Computed values

1. ScNbO3 (Cmc21): r2SCAN meta-GGA mean atomic volume 11.8 Å3/atom
2. PtSi2O6 (P-1): r2SCAN meta-GGA volumetric mass density 4.68 g/cc, energy above the lowest-energy combination of other phases 40 meV atom⁻¹, cohesive energy (E_coh) 5.74 eV/atom
3. erbium lutetium carbide Er2LuC2 (C2/m): r2SCAN meta-GGA formation enthalpy -0.49 eV/atom
4. rhombohedral BiAlO3: G0W0 with spin-orbit coupling theoretical Eg 3.95 eV
5. aluminum silicide Al7Si8 (P-3), spin polarization neglected: r2SCAN meta-GGA mean atomic volume 18.3 Å3/atom
6. Ti4CrGa3 (I4/mcm), double counting: fixed, bands: pbesol, kelvin: 600: PBEsol+DMFT at 600 K with a fixed double counting relative DMFT spectral weight of the magnetic ions at the poorer gap edge (taken as 0 for no gap or a gap set by a wide band) 0.00 %
7. yttrium copper oxide Y2Cu2O5 (Pbam): r²SCAN+U mean atomic volume 11.2 Å3/atom [measured: Y2Cu2O5 (Pna21): volume 13.14 Å³/atom (diffraction)]
8. intermetallic Ag2ZnIn (Pmmn): r²SCAN+rVV10 shear elastic modulus 31 GPa, Young's modulus of elasticity 83 GPa